DFT-r2SCAN predicts that BaNiGe3 in No. 107 has a bulk modulus of 77 GPa.
DFT-PBE predicts that Sc3CdN in No. 221 has a magnetic moment per atom of 0.0 μB/atom.
DFT-r2SCAN gives CsMn3S4 in P2 a volumetric mass density of 3.03 g/cm3, a decomposition energy ΔEd (compound minus competing phases) of 78 meV/atom, a cohesive energy of the solid of 3.88 eV per atom and a DOS at EF of 0.43 per eV per atom.
r2SCAN+rVV10 predicts that CuFeI4 in No. 121 has a magnetic moment per atom of 0.0 μB/atom.
r2SCAN+U gives KBaCoF6 in No. 216 an atomic volume of 14 Å³ per atom.
r2SCAN+rVV10 gives InHfSe3 in No. 164 a magnetic moment per atom of 0.0 μB/atom.
a test of r2SCAN's magnetic order (no splitting calculated) predicts that Li3RuO4 in P4122 has a HSE06-calculated average altermagnetic (AM) splitting of opposite-spin bands of 0.000 eV.
DFT-r2SCAN gives NaCrO(SO4) in No. 15 a formation enthalpy of -1.9 eV per atom.
DFT-r2SCAN predicts that LaOs2Al2 in No. 139 has a volumetric mass density of 9.88 g/cm3, a cohesive energy of the solid of 5.72 eV per atom and a DOS at EF of 0.846 per eV per atom.
DFT-HSE06 predicts that CsNaO in P4/nmm has a calculated band gap of 3.1 eV.
r2SCAN+U gives MgThO3 in No. 62 (spin polarisation off) an atomic volume of 12 Å³ per atom.
DFT-PBE gives Mn3IrPd2 in No. 123 a formation enthalpy of -0.3 eV per atom.
r2SCAN+U gives CuMnTeO6 in No. 5 a calculated minimum direct band gap of 0.85 eV.
DFT-r2SCAN gives Li5Ca3C6N3(CN2) in No. 8 a magnetic moment per atom of 0.0 μB/atom.
r2SCANh predicts that Mg5Al2O8 in No. 160 has a magnetic moment per atom of 0.0 μB/atom.
DFT-r2SCAN predicts that Tl5Pd2F13 in No. 65 has a formation enthalpy of -1.8 eV per atom.
DFT-HSE06 gives Rb2MoS3 in No. 63 a calculated band gap of 1.2 eV.
DFT-r2SCAN predicts that MnI2 in No. 164 has a maximum on-site magnetic moment of 4.55 μ_B, a net magnetization of 0.00 T and an energy of the lowest non-ferromagnetic order relative to the ferromagnetic state of -2 meV per magnetic atom. As measured, it has an ordered moment of 4.6 μB (hexagonal, for Mn, neutron diffraction).
DFT-r2SCAN predicts that EuGdN2 in No. 129 has a volumetric mass density of 8.93 g/cm3, a decomposition energy ΔEd (compound minus competing phases) of 8 meV/atom, a cohesive energy of the solid of 5.37 eV per atom and a DOS at EF of 0.89 per eV per atom.
r2SCAN+rVV10 predicts that HfNbSCl7 in No. 5 has a formation enthalpy of -1.8 eV per atom.
DFT-r2SCAN predicts that Ca2Ni3Ge2 in Pmma has a formation enthalpy of -0.5 eV per atom.
DFT-r2SCAN predicts that Mn4FeCo2 in No. 129 has an energy of the lowest non-ferromagnetic order relative to the ferromagnetic state of -143 meV per magnetic atom.
r2SCAN+U predicts that Zn2Mo3O8 in No. 166 has a calculated band gap of 1.5 eV. When Zn2Mo3O8 (polar hexagonal A2Mo3O8 (kamiokite type), P63mc) is measured, the band gap is 1.75 eV (single crystal, optical transmittance).
r2SCAN+rVV10 gives GdO(OH) in No. 186 a volumetric mass density of 7.17 g/cm3 and a cohesive energy of the solid of 5.75 eV per atom.